Calculated properties

Crystal  Symmetry  System  Theory  Result  lab value
In4AsPSb2  Cm  +1.2% shear strain between [010] and [100]  PET-OMat-S (machine-learned potential)  E(ε) − E(0) 0.290 meV atom⁻¹; stress in shear 0.225 GPa  -
Nb  Fd-3m  -  PET-OMAD-S (machine-learned potential)  bulk elastic modulus 159 GPa  Nb (bcc, Im-3m): bulk modulus 171 GPa
MgGa2O4  Cmcm  -  r2SCAN+D4  volume per atom 9 Å³ per atom  -
VHfTaO6  P4_2nm  -  r2SCAN  magnetic moment 0.2 μ_B/atom  -
Ba2ScO4  I4/mmm  -  PBEsol  volume per atom 16 Å³ per atom  -
MoAs2  C2/m  +4.5% uniaxial strain along [001]  MGGAC  average DOS within approximately ±0.2 eV of the Fermi level 0.231 states/eV per atom  -
Zr2AlSi2  Immm  -  r2SCAN  volume per atom 17 Å³ per atom  -
AlIn3P2AsSb  P1  -  PBEsol  volume per atom 27 Å³ per atom  -
LuNi2Si2  I4/mmm  -2% uniaxial strain along [100]  PET-OMat-S (machine-learned potential)  volume per atom 14 Å³ per atom  -
wurtzite CdO  P63mc  -  r2SCAN  a 3.652 angstrom; cell parameter along the c axis 5.626 angstrom; ρ_calc 6.561 g/cm^3; mean distance to the closest neighbouring atom 2.190 angstrom; minimum first-shell coordination distance d_min of O 2.190 angstrom; maximum first-shell bond length around oxygen 2.221 angstrom  CdO (cubic, Fm-3m): density 8150 kg/m³ (298 K)
rhombohedral Bi2Te3  R-3m  at 3 GPa  HSE06+D3(BJ)  theoretical Eg^dir 0.618 eV  Bi2Te3 (R-3m) at ambient pressure: smallest direct gap 0.18 eV
CuInS2  R3m  -  PBEsol  volume per atom 21 Å³ per atom  CuInS2 (I-42d): volume 21.20 Å³/atom (diffraction)